First-principles data

[r2SCAN] Th2Pt3Te [P4mm, No. 99]: formation enthalpy = -1.20 eV atom⁻¹
[r2SCAN] Sc2Ru3Si [P6_3/mmc, No. 194]: formation enthalpy = -0.62 eV atom⁻¹
[r2SCAN] SnF2 (stannous fluoride) [P4_2/mnm, No. 136]: formation enthalpy = -2.21 eV atom⁻¹ [experiment: SnF2 (C2/c): formation enthalpy -648.5 kJ/mol (298.15 K)]
[r2SCAN+rVV10] Sr2Au3Zn [Pmm2, No. 25]: formation enthalpy = -0.68 eV atom⁻¹
[r2SCAN+rVV10] Nb2SiI2 [P-3m1, No. 164]: formation enthalpy = -0.42 eV atom⁻¹
[vdW-DF-cx] NiAs-type PtBi [P63/mmc]: formation enthalpy = -0.24 eV atom⁻¹
[r2SCAN] Ge4Ir6As4S9 [Cmc21]: formation enthalpy = -0.58 eV atom⁻¹
[r2SCAN] LaAu2Al [Fm-3m, No. 225]: formation enthalpy = -0.64 eV atom⁻¹
[r2SCAN] Zr3Zn [I4/mmm, No. 139]: formation enthalpy = -0.12 eV atom⁻¹
[r2SCAN] Heusler Co2MnGa [Fm-3m]: formation enthalpy = -0.22 eV atom⁻¹ [experiment: formation enthalpy -120 kJ/mol (powder, 298 K, high-temperature direct synthesis calorimetry)]
[HSE06+D3] LiBaBi [Pnma, No. 62]: formation enthalpy = -1.07 eV atom⁻¹
[r2SCAN] LiPtH [P-6m2, No. 187]: formation enthalpy = -0.47 eV atom⁻¹
[r2SCAN] Lu2Pd6BH [Fm-3m, No. 225]: formation enthalpy = -0.72 eV atom⁻¹
[r2SCAN+rVV10] Cs3InP2 [C2/m, No. 12]: formation enthalpy = -0.45 eV atom⁻¹
[r2SCAN+rVV10] Cs2PbI6 [Fm-3m, No. 225]: formation enthalpy = -0.99 eV atom⁻¹
[r2SCAN] NaPd2Si2 [I4/mmm, No. 139]: formation enthalpy = -0.49 eV atom⁻¹
[r2SCAN+D4] (PCl4)(TeCl5) [P4/n]: formation enthalpy = -0.81 eV atom⁻¹
[r2SCAN+rVV10] CsLuInAsTe2 [Cmcm, No. 63]: formation enthalpy = -1.13 eV atom⁻¹
[r2SCAN] Nb4CoBe [I422, No. 97]: formation enthalpy = -0.09 eV atom⁻¹
[r2SCAN] Pd4PtZnSe [P4/mmm, No. 123]: formation enthalpy = -0.34 eV atom⁻¹
[r2SCAN+D4] Cu3Ga3Se4Br4 [I222, No. 23]: formation enthalpy = -0.64 eV atom⁻¹
[r2SCAN+rVV10] SrHfSeS2 [Pnma, No. 62]: formation enthalpy = -2.04 eV atom⁻¹
[vdW-DF3-opt2] CaPbClF3 [P4/nmm]: formation enthalpy = -3.04 eV atom⁻¹
[r2SCAN+rVV10] PbZn2S3 [Pmn2_1, No. 31]: formation enthalpy = -0.81 eV atom⁻¹